Task: estimate the DFT-PBEsol result for monoclinic AlGa$_5$N$_6$ in Cm (+1.6% biaxial strain in the (010) plane).
Answer: calculated band gap 1.78 eV

Task: estimate the rev-vdW-DF2 result for hexagonal InB$_5$N$_6$ in P$\bar{6}$2m.
Answer: calculated band gap 2.24 eV

Q: What does DFT-HSE06 give for 2H-silver cobalt oxide (+2.25% biaxial strain in the (0001) plane, other dimensions held) (remark: doubtful: the step to a band edge, which was taken from another method's bands, may not hold here)?
A: The calculated band gap is 2.60 eV.

Task: estimate the DFT-PBEsol result for trigonal MoVN$_2$ in P$\bar{3}$m1 (+1.2% biaxial strain in the (0001) plane).
Answer: calculated band gap 0.00 eV

Task: estimate the DFT-PBEsol result for Ba2MnCdO4 in P4/mmm (-2.4% biaxial strain in the (001) plane).
Answer: calculated band gap 0.00 eV

Task: estimate the WC result for monoclinic Mo$_2$Ta$_2$HfC$_5$ in C2/m.
Answer: calculated band gap 0.00 eV

Q: What does LAK give for cubic platinum silicide (PtSi) in P2$_1$3?
A: The calculated band gap is 0.00 eV.
Experiment gives PtSi (B31, Pnma) a band gap of 0 eV (a metal, no gap).

Q: What does PBEsol+D3 give for InAlPSb in Pmm2 (+1.5% biaxial strain in the (010) plane, other dimensions held)?
A: The calculated band gap is 0.16 eV.

Task: estimate the DFT-PBEsol result for cubic magnesium orthotitanate (Mg$_2$TiO$_4$) in Fd$\bar{3}$m (on the lattice of Mg2SiO4).
Answer: calculated band gap 4.71 eV

Q: What does DFT-PBEsol give for CaZnAsF in P-6m2 (at 6 GPa)?
A: The calculated band gap is 0.59 eV.

Task: estimate the HSE06@PBE result for argutite (germania) (+2.25% biaxial strain in the (110) plane).
Answer: calculated band gap 2.36 eV
Experimentally, unstrained GeO2 (rutile, P42/mnm) has a band gap of 4.6 eV.

Q: What does DFT-PBEsol give for rhombohedral BTO?
A: The calculated band gap is 2.57 eV.
In the lab, BaTiO3 (tetragonal, P4mm) shows a band gap of 3.2 eV.

Task: estimate the DFT-PBE result for RuCo2TiSi4 in R-3m.
Answer: calculated band gap 0.00 eV

Task: estimate the vdW-DF result for rhombohedral ScInO$_3$ in R$\bar{3}$c.
Answer: calculated band gap 2.06 eV

Task: estimate the DFT-r2SCAN result for orthorhombic Ga$_2$PSb in Ima2 (remark: doubtful: so small a gap may close between the k-points).
Answer: calculated band gap 0.07 eV

Q: What does GW (G0W0@PBE) give for rock-salt potassium bromide?
A: The calculated band gap is 6.83 eV.
Experiment gives KBr (Fm-3m) a band gap of 7.4 eV (rock salt, mostly low-temperature values).

Q: What does DFT-PBEsol give for rhombohedral LuScO$_3$ in R$\bar{3}$c (remark: doubtful)?
A: The calculated band gap is 3.46 eV.

Task: estimate the DFT-PBEsol result for rhombohedral Al$_2$PAs in R3m.
Answer: calculated band gap 1.25 eV

Q: What does HSE06@PBE give for monoclinic SnHfSi$_2$O$_8$ in Pm (+2% biaxial strain in the (001) plane)?
A: The calculated band gap is 4.22 eV.

Task: estimate the PBE+D3(BJ) result for tetragonal gold monobromide (AuBr) in P4$_2$/ncm (-2.4% biaxial strain in the (001) plane).
Answer: calculated band gap 1.37 eV

Task: estimate the HSE06@PBE result for trigonal Mo$_2$SSe$_3$ in P$\bar{3}$m1 (+1.5% biaxial strain in the (0001) plane, other dimensions held).
Answer: calculated band gap 1.00 eV

Q: What does LAK give for cubic perovskite NbSrO$_3$ in Pm$\bar{3}$m?
A: The calculated band gap is 0.00 eV.

Task: estimate the TPSS result for orthorhombic Ti$_2$NbHfSi$_4$ in Pmmm.
Answer: calculated band gap 0.00 eV

Task: estimate the DFT-PBEsol result for orthorhombic PdCoFeMn in Amm2 (+3% biaxial strain in the (001) plane).
Answer: calculated band gap 0.00 eV

Task: estimate the DFT-PBE result for trigonal Ga$_5$InAs$_5$Sb in P3m1 (+2.4% biaxial strain in the (0001) plane, other dimensions held).
Answer: calculated band gap 0.00 eV

Task: estimate the PBE0@PBE result for rhombohedral GaInO$_3$ in R3c.
Answer: calculated band gap 3.72 eV
Experiment gives GaInO3 (β-Ga2O3 type, C2/m) a band gap of 3.3 eV (approximate).

Task: estimate the DFT-PBEsol result for rhombohedral VInO$_3$ in R3c (-3.6% uniaxial strain along [0001]).
Answer: calculated band gap 0.00 eV

Q: What does HSE03 give for tetragonal Sn$_2$PbZn$_3$P$_6$ in P$\bar{4}$m2?
A: The calculated band gap is 0.68 eV.

Task: estimate the DFT-PBE result for Heusler ZnNi$_2$Ge (at 1.5 GPa).
Answer: calculated band gap 0.00 eV

Q: What does TPSS give for Hf4Sn2SiGeO16 in P-4m2 (+1.6% uniaxial strain along [110])?
A: The calculated band gap is 3.39 eV.

Task: estimate the DFT-PBEsol result for orthorhombic hafnium orthosilicate (HfSiO$_4$) in Pmmm (at 5 GPa).
Answer: calculated band gap 1.93 eV
As measured, HfSiO4 (amorphous) at ambient pressure has a band gap of 6.0 eV.

Task: estimate the DFT (LDA) result for orthorhombic zirconium titanate (ZrTiO$_4$) in Cmmm (+0.8% biaxial strain in the (100) plane).
Answer: calculated band gap 2.05 eV
As measured, unstrained ZrTiO4 (alloy, Pbcn) has a band gap of 3.65 eV (diffuse reflectance at room temperature).